Compound & Space group & Method & Theoretical band gap [eV] & experiment \\
\hline
Zr$_3$TlSe$_4$ & P$\bar{6}$m2, no. 187 & PBEsol & 0.00 & - \\
Na3SeF & Pm-3m & r2SCAN+rVV10 & 2.99 & - \\
RbAsSe2 & P-1 & DD-r2SCANH with spin-orbit coupling & 2.55 & - \\
PtCs$_2$Te & P$\bar{3}$m1, no. 164 & r2SCAN+rVV10 & 0.19 & - \\
AlHgLaSe$_4$ & Ama2, no. 40 & HSE06 & 2.19 & - \\
Tc2Pd4N & P3m1 & r2SCAN & 0.00 & - \\
silver diphosphide & P2$_1$/c, no. 14 & HSE06 & 1.25 & - \\
Ru$_2$NbTi & Pm$\bar{3}$m, no. 221 & PBEsol & 0.00 & - \\
LuLi$_2$SbS$_4$ & R$\bar{3}$m, no. 166 & HSE06 & 1.71 & - \\
InAgSe & P4/nmm, no. 129 & HSE06 & 0.18 & - \\
CdBrF & R-3m & r2SCAN+D4 & 2.99 & - \\
SnCs$_2$GeBr$_6$ & Cm, no. 8 & HSE06 & 0.90 & SnCs2GeBr6 (alloy, Pm-3m): band gap = 1.9 eV (diffuse reflectance) \\